Q: What does r2SCAN give for Al2Ge3Y2 (space group C2/m, #12)?
A: The volume is 21.3 Å³/atom.

Task: estimate the r2SCAN result for In5MgSc4 (space group P4/mmm, #123).
Answer: volume 22.3 Å³/atom

Q: What does r2SCAN+rVV10 give for C8H18I4Si2 (space group P-1, #2)?
A: The volume is 13.5 Å³/atom.
As measured, it has a volume of 13.87 Å³/atom (293 K, diffraction).

Q: What does r2SCAN give for Sr3Ni2Ge4 (space group C2/m)?
A: The volume is 23.2 Å³/atom.

Task: estimate the r2SCAN result for Mg2Ni3Si2 (space group Pmma, #51).
Answer: volume 14.1 Å³/atom

Task: estimate the r2SCAN result for As2CaPd (space group Cmcm, #63).
Answer: volume 21.1 Å³/atom

Task: estimate the r2SCAN result for CNi6Sc2 (space group Fm-3m, #225).
Answer: volume 11.7 Å³/atom

Q: What does r2SCAN give for InS5Sr2Tb (space group Cmc21, #36)?
A: The volume is 24.5 Å³/atom.